- TaMn3Zn4 (Cmmm), -0.75% biaxial strain in the (100) plane: PET-OMat-S (machine-learned potential) V/N 14.2 Å³/atom
- Ga3P2As (Imm2): PW91 V/N 22.2 Å³/atom
- ordered Sc0.5In0.5N (P4/mmm), at 3 GPa: r2SCAN+rVV10 V/N 11.9 Å³/atom
- ordered Sc0.5Al0.5N (I4_1/amd), +1.6% biaxial strain in the (001) plane: GGA-PBEsol V/N 10.1 Å³/atom
- SiTa (I-4m2): SCAN V/N 16.4 Å³/atom
- Cd3Hg3Zn2Se8 (Cmm2), +1.6% biaxial strain in the (001) plane: GGA-PBEsol V/N 27.0 Å³/atom
- Sb4GaVO10 (Cm), -0.8% biaxial strain in the (001) plane: PET-OMat-S (machine-learned potential) V/N 15.2 Å³/atom
- cubic Rb2MnF6: AM05 V/N 17.8 Å³/atom [experimental value: volume = 16.64 Å³/atom (diffraction)]
- ordered AlAs0.75Sb0.25 (R3m), at 8 GPa: r²SCAN V/N 22.2 Å³/atom
- Ni4GeSi3 (P21): r²SCAN V/N 12.2 Å³/atom
- Ba2ZrTiO6 (P4/mmm), +3% uniaxial strain along [110]: GGA-PBEsol V/N 13.8 Å³/atom
- AuScO2 (P6_3/mmc), +3% biaxial strain in the (0001) plane: PET-OMat-S (machine-learned potential) V/N 14.8 Å³/atom
- Ru2AsSe (Pmm2): LDA V/N 15.8 Å³/atom
- ordered Sn0.125Si0.875 (P-4m2): r²SCAN V/N 21.7 Å³/atom
- GdSb (I4/mmm): GGA-PBEsol V/N 29.4 Å³/atom [experimental value: GdSb (Fm-3m): volume = 30.04 Å³/atom (diffraction)]
- PbSn2O3 (P4/nmm): rev-vdW-DF2 V/N 18.8 Å³/atom